DFT results

Calculations on Ag2Nb(S2)(P2S6) (space group Pnma) with r²SCAN yield a cohesive energy of 3.76 eV/atom.

With vdW-DF-cx, we obtain for Re3B (space group Cmcm) a volume per atom of 12.3 Å^3/atom. Measurements on it find a volume of 12.21 Å³/atom (diffraction).

With optB88-vdW, we obtain for Ba3Zr2S7 (space group P42/mnm) a volume per atom of 26.8 Å^3/atom. As measured, Ba3Zr2S7 (P42/mnm) has a volume of 26.32 Å³/atom (153 K, diffraction).

With B3LYP, we obtain for B2 ScAg (space group Pm-3m) a volume per atom of 20.8 Å^3/atom. Measurements on it find a volume of 19.86 Å³/atom (diffraction).

With optB88-vdW, we obtain for pyrochlore-type lanthanum zirconate an elastic tensor component C33 of 270 GPa, an elastic tensor component C44 of 89.0 GPa and an elastic tensor component C66 of 89.0 GPa.

Calculations on SnF4 (space group I4/mmm) with r²SCAN+D3 yield an E_f of -2.65 eV/atom. In the lab, it shows a formation enthalpy of -1188 kJ/mol (298.15 K).

Calculations on CoSn-type RhPb with PBEsol yield a lattice parameter a of 5.661 angstrom and a c of 4.452 angstrom. In experiments on it, a = 5.678, c = 4.428 Å (CoSn type, X-ray diffraction).

With PBE+D3, we obtain for CsCl-type ScRh a volume per atom of 16.2 Å^3/atom. Experimentally, it has a volume of 16.45 Å³/atom (diffraction).

Calculations on Mn3O4 (space group I41/amd) with SCAN (remark: in its own antiferromagnetic order) yield a magnetic moment per atom of 0.00 μB per atom. In experiments on it, the saturation moment per atom is 0.267 μB (in a field of 10 kOe).

Calculations on orthorhombic calcium zirconium oxide with HSE06 yield an E_f of -3.42 eV/atom. As measured, it has a formation enthalpy of -1766.9 kJ/mol (298 K).

With HSE06, we obtain for B20 manganese monosilicide a theoretical band gap Eg of 0.00 eV. Measurements on it find a band gap of 0 eV (a metal, no gap).

With rev-vdW-DF2, we obtain for Pb3Bi(PO4)3 (space group Cc) an E_f of -2.00 eV/atom.